Formula; Space group; System; lab value; Method; Remark; Result
HfTiGa4Al6; No. 121; -; -; HSE06; -; electronic density of states near the Fermi level (within about 0.4 eV) 0.311 states/eV per atom
NaAu3ZrTe4; P-42m; -1.2% biaxial strain in the (100) plane; -; mTASK; -; direction-averaged hole mass mh (harmonic mean) 0.534 m_e
HfCuF6; No. 166; in the unit cell of HfAgF6; -; PBEsol+DMFT; -; "largest screened d-shell local moment in the paramagnetic phase 0.957 μ_B; instantaneous d-shell moment (maximum over sites) 0.981 μ_B"
Cs2InF5; No. 123; -; -; DD-RSH-CAM; -; calculated band gap 11.15 eV
Y2Si2O7; Fd-3m; -1% uniaxial strain along [110]; unstrained Y2Si2O7 (C2/m): volume 12.91 Å³/atom (100 K, diffraction); PET-MAD-S 1.6 (machine-learned potential); -; V/N 10.1 A^3/atom
perfluoropentacene (C22F14); No. 12; -; C22F14 (P21/c): optical gap 1.78 eV (film, spectroscopic ellipsometry); rVV10; -; calculated band gap 2.12 eV
Ag2Sb2SeS5; No. 8; at p = 3 GPa; -; HSE06; -; calculated band gap 0.00 eV
B5PAs3Sb; No. 160; biaxially strained by -0.5% in the (0001) plane; -; r2SCAN; -; calculated band gap 0.57 eV
Y4Ag4Se3STe4; No. 6; applied [001]–[010] shear of +1.8%; -; HSE06; -; calculated band gap 2.27 eV
Pt4Al; No. 87; -; -; PET-OMat-S (machine-learned potential); -; enthalpy of formation -0.47 eV/atom
Ca2SnSiP4; No. 82; in the unit cell of Cd2SnSiP4; -; GLLB-SC; doubtful; CBM effective mass 0.75 m_e
Mo4Cu3O12; No. 204; -; -; HSE06; -; electronic density of states near the Fermi level (within about 0.4 eV) 0.219 states/eV per atom
ZnNi3S4; No. 215; -; -; PET-OMat-S (machine-learned potential); -; enthalpy of formation -0.24 eV/atom
Au3Ni4In2; No. 12; biaxially strained by +1% in the (001) plane; -; r2SCAN; -; calculated band gap 0.00 eV
ScTl3C3; No. 194; -; -; PET-OMat-S (machine-learned potential); -; "elastic modulus C44 27.43 GPa; Poisson's ratio (Hill) 0.307; longitudinal wave speed cL in a polycrystal 3.741 km s⁻¹; aggregate shear-wave velocity VS 1.972 km s⁻¹; Debye temperature derived from elastic moduli 253.2 K"
chalcostibite copper antimony disulfide; No. 62; -1.2% uniaxial strain parallel to [010]; -; PBEsol; -; "direction-averaged hole mass mh (harmonic mean) 2.461 m_e; strain energy per atom 0.823 meV per atom; uniaxial stress σ (positive in tension) -1.031 GPa"
FeMnNi3; No. 63; at p = 10 GPa; -; PBEsol; doubtful: it relaxed to a cell whose proportions differ from the given one's by over 8%; "electronic density of states near the Fermi level (within about 0.2 eV) 1.080 states/eV per atom; near-EF spin polarization -3.98 %; maximum spin magnetic moment on a single atom 2.493 μ_B"
C14H4Cl6N4; P-1; -; -; r²SCAN+D3(BJ); -; "D_calc 1.918 g/cm³; mean NN distance 1.376 Å; lattice parameter along the a axis 5.761 Å; cell parameter along the b axis 8.459 Å; lattice constant c 8.972 Å; avg. 1NN shell distance (Cl site) 1.777 Å"
BaPbTe2; No. 123; -; -; LDA; -; K0 40 GPa
TaTiNb5Pd; Immm; -; -; r2SCAN; -; longest center-to-vertex distance in the Pd coordination polyhedron 2.823 Å
dizirconium silicide (Zr2Si); No. 140; +1.2% uniaxial strain parallel to [110]; unstrained Zr2Si (I4/mcm): volume 19.29 Å³/atom (diffraction); PBEsol; -; V/N 18.9 A^3/atom
Ba4Ta2O9; P63/m; +1.2% uniaxial strain along [1-100]; -; HSE06; -; mean transverse normal strain -0.406 %
KCu2AsO4; No. 23; -; -; PBEsol; -; V/N 13.8 A^3/atom
Mg7MnO8; No. 123; +1% uniaxial strain parallel to [110]; -; LDA+U; -; net magnetic moment μ 0.31 μB/atom
half-Heusler YNiBi; No. 216; -; -; optB88-vdW; -; V/N 22.7 A^3/atom
Hf2CAs; No. 194; -; -; HSE06; without LO-TO splitting; maximum zone-center phonon frequency (no LO-TO splitting) 526 cm^-1
Ag2CdGeSe3Te; No. 8; +0.5% uniaxial strain parallel to [100]; -; r2SCAN; -; "strain energy per atom 0.089 meV per atom; uniaxial stress σ (positive in tension) 0.225 GPa"
C5H8NO3PTe; No. 14; -; -; HSE06+D3; -; calculated minimum vertical band gap 2.703 eV
CdZrN2; No. 141; -; -; r2SCAN; -; V/N 13.0 A^3/atom
Au4CuAg4; No. 121; -; -; PBEsol; -; "D_calc 13.65 g/cm³; mean NN distance 2.546 Å; lattice parameter along the a axis 5.073 Å; lattice constant c 12.13 Å; ⟨d⟩ from the Ag site to its 7 NNs 2.818 Å"
Ga2AlP3; Cm; -; -; PBEsol; doubtful; CBM effective mass 0.33 m_e
Ag2SnS2Te; No. 44; -; -; PET-OMat-S (machine-learned potential); -; wavenumber of the lowest-lying optical phonon at the Brillouin zone centre (negative if imaginary) 28.04 cm^-1